DFT results

PET-OMAD-S (machine-learned potential) run on Mg₄SSe₃ (Pm3̄m), at a pressure of 3 GPa finished: lattice thermal conductivity (κxx + κyy + κzz)/3 at room temperature = 12.17 W/m-K, average κL at room temperature (isotopically pure) = 12.52 W/m-K
PET-OMat-S (machine-learned potential) run on Mg₅ZnO₆ (R32), biaxially strained by -1% in the (0001) plane finished: lattice thermal conductivity (κxx + κyy + κzz)/3 at room temperature = 19.58 W/m-K, κL perpendicular to c at room temperature = 14.57 W/m-K, lattice thermal conductivity parallel to c (300 K) = 29.59 W/m-K, average κL at room temperature (isotopically pure) = 20.18 W/m-K
DFT-r2SCAN run on Mg₃ZnO₄ (R3̄m), ε_[11̄00] = +1.6%, uniaxial finished: lattice thermal conductivity (κxx + κyy + κzz)/3 at room temperature = 11.68 W/m-K, κL perpendicular to c at room temperature = 14.47 W/m-K, lattice thermal conductivity parallel to c (300 K) = 6.103 W/m-K, average κL at room temperature (isotopically pure) = 12.18 W/m-K
DFT-r2SCAN run on IGZO (InGaZnO₄) (R3m), biaxially strained by -2% in the (0001) plane finished: lattice thermal conductivity (κxx + κyy + κzz)/3 at room temperature = 26.54 W/m-K, κL perpendicular to c at room temperature = 30.20 W/m-K, lattice thermal conductivity parallel to c (300 K) = 19.22 W/m-K, average κL at room temperature (isotopically pure) = 27.33 W/m-K
PET-OMat-S+D3(BJ) (machine-learned potential) run on MgCdS₂ (R3m), ε_[0001] = -0.5%, uniaxial finished: lattice thermal conductivity (κxx + κyy + κzz)/3 at room temperature = 10.73 W/m-K, κL perpendicular to c at room temperature = 12.07 W/m-K, lattice thermal conductivity parallel to c (300 K) = 8.052 W/m-K, average κL at room temperature (isotopically pure) = 11.09 W/m-K
DFT-r2SCAN run on HgTe (F-43m), +2.4% biaxial strain in the (001) plane (remark: doubtful: two programs disagree under PBEsol) finished: lattice thermal conductivity (κxx + κyy + κzz)/3 at room temperature = 1.502 W/m-K, κL perpendicular to c at room temperature = 1.516 W/m-K, lattice thermal conductivity parallel to c (300 K) = 1.476 W/m-K, average κL at room temperature (isotopically pure) = 1.506 W/m-K; vs measured: HgTe (F-43m): thermal conductivity 2 W/(m K) (298 K, undoped); unstrained HgTe (F-43m): thermal conductivity 2.5 W/(m K) (300 K), thermal conductivity 0.02 W/(cm K)
DFT-r2SCAN run on wurtzite zinc sulphide, biaxially strained by +1% in the (101̄0) plane finished: lattice thermal conductivity (κxx + κyy + κzz)/3 at room temperature = 33.73 W/m-K, κL perpendicular to c at room temperature = 33.06 W/m-K, lattice thermal conductivity parallel to c (300 K) = 35.07 W/m-K, average κL at room temperature (isotopically pure) = 36.72 W/m-K; vs measured: unstrained ZnS (F-43m): thermal conductivity 27 W/(m K) (m-ZnS grade); unstrained ZnS (phase not stated): thermal conductivity 27.2 W/(m K) (293 K); unstrained ZnS (wurtzite, P63mc): thermal conductivity 27 W/(m K) (in the basal plane)
PET-OMAD-S (machine-learned potential) run on AgCuAl₂O₄ (P6̄m2), biaxially strained by -0.5% in the (0001) plane finished: lattice thermal conductivity (κxx + κyy + κzz)/3 at room temperature = 34.95 W/m-K, κL perpendicular to c at room temperature = 41.09 W/m-K, lattice thermal conductivity parallel to c (300 K) = 22.68 W/m-K, average κL at room temperature (isotopically pure) = 35.36 W/m-K
PET-OMAD-S (machine-learned potential) run on 4H-silicon carbide finished: lattice thermal conductivity (κxx + κyy + κzz)/3 at room temperature = 419.7 W/m-K, κL perpendicular to c at room temperature = 455.3 W/m-K, lattice thermal conductivity parallel to c (300 K) = 348.5 W/m-K, average κL at room temperature (isotopically pure) = 471.9 W/m-K; vs measured: thermal conductivity 5 W/(cm K), or 500 W/(m K) (4H), thermal conductivity 471 W/(m K) (4H, single crystal, in the basal plane, 300 K, semi-insulating), thermal conductivity 345 W/(m K) (4H, single crystal, along c, 300 K, semi-insulating)
DFT-PBEsol run on Ge₇Sn₉ (P3m1) (remark: doubtful; metallic, and in good metals electrons carry most of the heat; the lattice part leaves out scattering by electrons, so may be too high) finished: lattice thermal conductivity (κxx + κyy + κzz)/3 at room temperature = 10.84 W/m-K, κL perpendicular to c at room temperature = 12.09 W/m-K, average κL at room temperature (isotopically pure) = 11.39 W/m-K
PET-MAD-S 1.6+D3(BJ) (machine-learned potential) run on 1T-tin(IV) selenide finished: lattice thermal conductivity (κxx + κyy + κzz)/3 at room temperature = 5.519 W/m-K, κL perpendicular to c at room temperature = 7.771 W/m-K, lattice thermal conductivity parallel to c (300 K) = 1.014 W/m-K, average κL at room temperature (isotopically pure) = 5.615 W/m-K; vs measured: thermal conductivity 0.9 W/(m K) (single crystal, along c, 300 K, laser flash), thermal conductivity 6.9 W/(m K) (single crystal, in the basal plane, 300 K, laser flash)
PET-MAD-S 1.6+D3(BJ) (machine-learned potential) run on β-gallium(II) sulfide (P6₃/mmc), ε_[0001] = +2.25%, uniaxial finished: lattice thermal conductivity (κxx + κyy + κzz)/3 at room temperature = 26.04 W/m-K, κL perpendicular to c at room temperature = 38.41 W/m-K, lattice thermal conductivity parallel to c (300 K) = 1.305 W/m-K, average κL at room temperature (isotopically pure) = 28.09 W/m-K; vs measured: unstrained GaS (P63/mmc): thermal conductivity 10 W/(m K) (single crystal, in the basal plane, 295 K, steady-state heat flow)
PET-OMAD-S (machine-learned potential) run on MgS₂ (Pa3̄) finished: lattice thermal conductivity (κxx + κyy + κzz)/3 at room temperature = 9.663 W/m-K, average κL at room temperature (isotopically pure) = 9.851 W/m-K
PET-OMat-S (machine-learned potential) run on wurtzite boron arsenide, biaxially strained by +0.5% in the (101̄0) plane finished: lattice thermal conductivity (κxx + κyy + κzz)/3 at room temperature = 820.6 W/m-K, κL perpendicular to c at room temperature = 885.4 W/m-K, lattice thermal conductivity parallel to c (300 K) = 691.0 W/m-K, average κL at room temperature (isotopically pure) = 921.8 W/m-K; vs measured: unstrained BAs (zincblende, F-43m): thermal conductivity 1260 W/(m K) (single crystal, 298 K, isotopically pure 10B, highest of many spots, time-domain thermoreflectance), thermal conductivity 11.4 W/(cm K)
DFT-r2SCAN run on Mg2ZnO3 (I4/mmm), -2.4% uniaxial strain along [110] finished: lattice thermal conductivity (κxx + κyy + κzz)/3 at room temperature = 22.79 W/m-K, κL perpendicular to c at room temperature = 26.44 W/m-K, average κL at room temperature (isotopically pure) = 23.64 W/m-K
DFT-PBEsol run on AlGaN₂ (P4/nmm), superlattice with 2/2 periodicity finished: lattice thermal conductivity (κxx + κyy + κzz)/3 at room temperature = 17.40 W/m-K, κL perpendicular to c at room temperature = 19.17 W/m-K, lattice thermal conductivity parallel to c (300 K) = 13.88 W/m-K, average κL at room temperature (isotopically pure) = 17.49 W/m-K
PET-OMAD-S (machine-learned potential) run on marcasite-type iron diselenide finished: lattice thermal conductivity (κxx + κyy + κzz)/3 at room temperature = 26.17 W/m-K, average κL at room temperature (isotopically pure) = 30.41 W/m-K; vs measured: thermal conductivity 7.96 W/(m K) (polycrystal, 99.7% dense, 300 K, less the electrons' part, laser flash)
DFT-PBEsol run on tantala (Ta₂O₅) (Pmmn) (remark: doubtful: two programs disagree under PBEsol) finished: lattice thermal conductivity (κxx + κyy + κzz)/3 at room temperature = 11.47 W/m-K, average κL at room temperature (isotopically pure) = 11.48 W/m-K; vs measured: Ta2O5 (phase not stated): thermal conductivity 0.2 W/(m K) (thin film coating, photothermal displacement)
DFT-PBEsol run on BeCN₂ (I4̄m2) (remark: doubtful) finished: lattice thermal conductivity (κxx + κyy + κzz)/3 at room temperature = 57.12 W/m-K, κL perpendicular to c at room temperature = 63.02 W/m-K, lattice thermal conductivity parallel to c (300 K) = 45.31 W/m-K, average κL at room temperature (isotopically pure) = 57.25 W/m-K
PET-MAD-S 1.6 (machine-learned potential) run on HZO (HfZrO₄) (I4̄m2) finished: lattice thermal conductivity (κxx + κyy + κzz)/3 at room temperature = 10.22 W/m-K, κL perpendicular to c at room temperature = 12.79 W/m-K, lattice thermal conductivity parallel to c (300 K) = 5.072 W/m-K, average κL at room temperature (isotopically pure) = 10.27 W/m-K
PET-MAD-S 1.6 (machine-learned potential) run on magnesium cyanamide (MgCN₂) (P6₃/mmc) finished: lattice thermal conductivity (κxx + κyy + κzz)/3 at room temperature = 22.54 W/m-K, κL perpendicular to c at room temperature = 21.54 W/m-K, lattice thermal conductivity parallel to c (300 K) = 24.54 W/m-K, average κL at room temperature (isotopically pure) = 23.32 W/m-K
DFT-r2SCAN run on stannite Cu2ZnGeSe4 (I-42m) (remark: doubtful) finished: lattice thermal conductivity (κxx + κyy + κzz)/3 at room temperature = 6.849 W/m-K, κL perpendicular to c at room temperature = 7.104 W/m-K, lattice thermal conductivity parallel to c (300 K) = 6.337 W/m-K, average κL at room temperature (isotopically pure) = 6.944 W/m-K; vs measured: Cu2ZnGeSe4 (phase not stated): thermal conductivity 3.21 W/(m K) (300 K)
PET-OMAD-S (machine-learned potential) run on CuAu-type InGaAs₂ finished: lattice thermal conductivity (κxx + κyy + κzz)/3 at room temperature = 15.81 W/m-K, κL perpendicular to c at room temperature = 16.39 W/m-K, lattice thermal conductivity parallel to c (300 K) = 14.65 W/m-K, average κL at room temperature (isotopically pure) = 15.87 W/m-K; vs measured: In0.5Ga0.5As (alloy, F-43m): thermal conductivity 0.05 W/(cm K) (polycrystal, lattice part, minimum of the alloy series)
DFT-r2SCAN run on sodium telluride (Na₂Te) (Fm3̄m) finished: lattice thermal conductivity (κxx + κyy + κzz)/3 at room temperature = 4.488 W/m-K, average κL at room temperature (isotopically pure) = 4.532 W/m-K
PET-OMat-S (machine-learned potential) run on Al₅P₃As₂ (R3m), biaxially strained by +2.4% in the (0001) plane finished: lattice thermal conductivity (κxx + κyy + κzz)/3 at room temperature = 38.97 W/m-K, κL perpendicular to c at room temperature = 46.76 W/m-K, average κL at room temperature (isotopically pure) = 38.97 W/m-K
DFT-r2SCAN run on Cs₂Na₂SeTe (P4mm) finished: lattice thermal conductivity (κxx + κyy + κzz)/3 at room temperature = 0.861 W/m-K, κL perpendicular to c at room temperature = 1.013 W/m-K, lattice thermal conductivity parallel to c (300 K) = 0.557 W/m-K, average κL at room temperature (isotopically pure) = 0.862 W/m-K
PET-OMAD-S (machine-learned potential) run on Mg₄ZnO₅ (R3̄m), biaxially strained by +0.8% in the (0001) plane finished: lattice thermal conductivity (κxx + κyy + κzz)/3 at room temperature = 10.57 W/m-K, κL perpendicular to c at room temperature = 12.68 W/m-K, lattice thermal conductivity parallel to c (300 K) = 6.339 W/m-K, average κL at room temperature (isotopically pure) = 11.04 W/m-K
PET-MAD-S 1.6 (machine-learned potential) run on ScInAl₂N₄ (P4̄m2), biaxially strained by -1.2% in the (100) plane finished: lattice thermal conductivity (κxx + κyy + κzz)/3 at room temperature = 70.44 W/m-K, κL perpendicular to c at room temperature = 89.97 W/m-K, lattice thermal conductivity parallel to c (300 K) = 31.39 W/m-K, average κL at room temperature (isotopically pure) = 70.75 W/m-K
PET-OMAD-S+D3(BJ) (machine-learned potential) run on HfZr₂S₆ (P3̄1m) finished: lattice thermal conductivity (κxx + κyy + κzz)/3 at room temperature = 7.300 W/m-K, κL perpendicular to c at room temperature = 9.402 W/m-K, lattice thermal conductivity parallel to c (300 K) = 3.098 W/m-K, average κL at room temperature (isotopically pure) = 7.390 W/m-K
PET-OMAD-S (machine-learned potential) run on Cd₄S₃Se (R3m) finished: lattice thermal conductivity (κxx + κyy + κzz)/3 at room temperature = 7.751 W/m-K, κL perpendicular to c at room temperature = 8.588 W/m-K, lattice thermal conductivity parallel to c (300 K) = 6.077 W/m-K, average κL at room temperature (isotopically pure) = 7.989 W/m-K
PET-OMat-S (machine-learned potential) run on ilmenite-type calcium tin oxide finished: lattice thermal conductivity (κxx + κyy + κzz)/3 at room temperature = 9.597 W/m-K, κL perpendicular to c at room temperature = 10.50 W/m-K, lattice thermal conductivity parallel to c (300 K) = 7.790 W/m-K, average κL at room temperature (isotopically pure) = 9.737 W/m-K; vs measured: CaSnO3 (Pnma): thermal conductivity 0.03 W/(cm K) (337.4 K, specimen density 5.08 g/cm3, 0.57% water absorption, second run), thermal conductivity 0.0333 W/(cm K) (ceramic, 338.6 K, sample density 5.08 g/cm3, water absorption 0.57%, longitudinal heat flow), thermal conductivity 3.02 W/(m K) (317.9 K, specimen density 5.08 g/cm3, 0.57% water absorption, second run)
DFT-r2SCAN run on MgZn₃O₄ (Cmmm), ε_[100] = -1.6%, uniaxial finished: lattice thermal conductivity (κxx + κyy + κzz)/3 at room temperature = 10.33 W/m-K, average κL at room temperature (isotopically pure) = 10.47 W/m-K